Calculated properties

PBEsol gives orthorhombic ordered Zr0.5Ti0.5Si2 (F222) an average volume per atom of 15.1 Å³ per atom. BKS (force field) gives α-quartz SiO2 an average volume per atom of 12.7 Å³ per atom. When SiO2 (P3121) is measured, the volume is 12.58 Å³/atom (diffraction). r²SCAN predicts that monoclinic tantalum niobium vanadium carbide TaNb3V2C6 (C2/m) has an average volume per atom of 10.5 Å³ per atom. CHGNet 0.3.0 (machine-learned potential) gives rhombohedral ordered Al0.5In0.5N (R3m) an average volume per atom of 13.3 Å³ per atom. LDA gives B1 RbCl an average volume per atom of 32.4 Å³ per atom. In experiments on it, the volume is 35.60 Å³/atom (diffraction). PET-OMat-S+D3(BJ) (machine-learned potential) gives monoclinic ordered In0.25Ga0.75Se (Pm) an average volume per atom of 25.6 Å³ per atom. LDA predicts that tetragonal NaSbN2 (I-42d) has an average volume per atom of 14.7 Å³ per atom. PET-OMat-S (machine-learned potential) predicts that orthorhombic cobalt tungsten phosphide CoWP (Pnma) has an average volume per atom of 12.2 Å³ per atom. PBEsol predicts that HfGeO4 (C2/m) has an average volume per atom of 12.8 Å³ per atom. In experiments on HfGeO4 (I41/a), the volume is 10.34 Å³/atom (diffraction). SevenNet-0 (machine-learned potential) predicts that monoclinic Co-Al compound Co3Al8 (C2/m) has an average volume per atom of 13.4 Å³ per atom. PBE+D3(BJ) gives monoclinic hafnium tin selenide HfSn3Se8 (P2/m) an average volume per atom of 25.4 Å³ per atom. SevenNet-l3i5 (machine-learned potential) predicts that cubic Al6GaBP8 (F-43m) has an average volume per atom of 19.2 Å³ per atom.